CuF3 (C2/m)
functional: PBE0
calculated bandgap energy: 4.30 eV

Sr6Bi3IBr2 (C2/m), (001)-plane biaxial strain: +1.5%
functional: DFT (r2SCAN)
calculated min. direct gap: 1.178 eV

TiNiAl2 (Cmcm), cell parameters taken from ScNiAl2
functional: BEEF-vdW
near-Fermi-level density of states (DOS, window half-width ≈ 0.2 eV): 0.752 states/eV per atom

YSc2Pd3 (P4/mmm)
functional: DFT-PBEsol
near-Fermi-level density of states (DOS, window half-width ≈ 0.2 eV): 0.655 states/eV per atom
Hill shear modulus: 38.20 GPa
VRH Young's modulus: 103.1 GPa
elastic modulus C11: 155.7 GPa
elastic modulus C12: 86.95 GPa
elastic modulus C13: 93.42 GPa

HfMoZn4 (F-43m)
functional: DFT-PBEsol
near-Fermi-level density of states (DOS, window half-width ≈ 0.2 eV): 0.473 states/eV per atom
Hill shear modulus: 91.83 GPa
VRH Young's modulus: 230.2 GPa
elastic modulus C11: 278.9 GPa
elastic modulus C12: 93.98 GPa
elastic modulus C44: 91.40 GPa

indium antimonide (InSb), at a pressure of 1 GPa
functional: DFT-PBEsol
V/N: 33.9 Å³/atom
lab value: InSb (F-43m) at ambient pressure: volume = 33.85 Å³/atom (diffraction)

TaPd2Cu (I4/mmm)
functional: DFT-PBEsol
elastic modulus C13: 176.8 GPa
elastic modulus C33: 342.1 GPa
elastic modulus C44: 107.2 GPa
directionally averaged bare plasma frequency: 3.036 eV
ħω_p,ab: 3.236 eV
directionally averaged resistivity–mean free path product: 20.93 10⁻¹⁶ Ω m²

high-temperature hexagonal barium aluminate
functional: r²SCAN+rVV10
V/N: 14.7 Å³/atom
lab value: volume = 14.82 Å³/atom (diffraction)

HfRu2Si2 (I4/mmm)
functional: DFT-PBEsol
V/N: 15.2 Å³/atom

La2NiC2 (I4/mmm)
functional: DFT (r2SCAN)
near-Fermi-level density of states (DOS, window half-width ≈ 0.2 eV): 1.033 states/eV per atom

AgIn (Pmma)
functional: hybrid DFT (HSE06)
near-Fermi-level density of states (DOS, window half-width ≈ 0.2 eV): 0.218 states/eV per atom
mean Fermi velocity ⟨v_F⟩: 10.37 10⁵ m/s

Ga2NAs (P-4m2)
functional: hybrid DFT (HSE06)
calculated bandgap energy: 0.00 eV

Ta2TiSiC4 (P3m1)
functional: DFT-PBEsol
elastic modulus C33: 343.4 GPa
elastic modulus C44: 53.08 GPa
Poisson's ratio (Voigt–Reuss–Hill average): 0.333
polycrystalline longitudinal sound velocity: 6.173 km s⁻¹
transverse acoustic velocity v_T in polycrystalline form: 3.086 km s⁻¹
Debye temperature (elastic): 441.3 K

CaRhNi (Imma)
functional: LDA (VWN)
near-Fermi-level density of states (DOS, window half-width ≈ 0.2 eV): 0.782 states/eV per atom

AsSeI (P2_1/m)
functional: r²SCAN+D3(BJ)
density: 5.103 g/cm3
mean nearest-neighbour distance: 2.644 angstrom
cell parameter a: 6.810 angstrom
unit cell dimension b: 3.912 angstrom
cell parameter along the c axis: 6.868 angstrom
β (conventional cell): 92.81 degrees

Ru7Pd (Im-3m)
functional: PET-OMat-S (machine-learned potential)
remark: doubtful: the cell is unstable against strain in DFT
elastic modulus C11: 47.32 GPa
elastic modulus C12: 327.9 GPa
elastic modulus C44: 139.7 GPa

EuMn2Bi2 (P-3m1)
functional: PET-OMat-S (machine-learned potential)
remark: not the ground state; without LO-TO splitting
highest phonon wavenumber at q = 0 (without LO–TO splitting): 166 cm⁻¹

Y2PdCuAl4 (Amm2)
functional: DFT (r2SCAN)
cell parameter a: 6.827 angstrom
unit cell dimension b: 4.240 angstrom
cell parameter along the c axis: 10.23 angstrom
density: 5.108 g/cm3
mean nearest-neighbour distance: 2.625 angstrom

KSrCO3F (P-6m2), (0001)-plane biaxial strain: -1%
functional: DFT (LDA)
strain energy: 1.556 meV per atom
mean in-plane normal stress in the tension-positive convention: -1.733 GPa

ScGaAl (P-6m2)
functional: PET-OMAD-S (machine-learned potential)
wavenumber of the lowest-lying optical phonon at the Brillouin zone centre (negative if imaginary): 101.5 cm⁻¹

K2PbSe2 (P-3m1)
functional: hybrid DFT (HSE06)
calculated min. direct gap: 2.450 eV

LuScO2S (P4mm)
functional: DFT-PBEsol
remark: doubtful: two programs disagree under PBEsol
c-axis lattice thermal conductivity at 300 K: 6.889 W/(m K)

Na2ThAs2 (P-3m1), +2.4% biaxial strain in the (11-20) plane
functional: r²SCAN+SOC
strain energy: 8.209 meV per atom
mean in-plane normal stress in the tension-positive convention: 1.990 GPa

Pb2SnSTe2 (Imm2)
functional: HSE12
V/N: 31.2 Å³/atom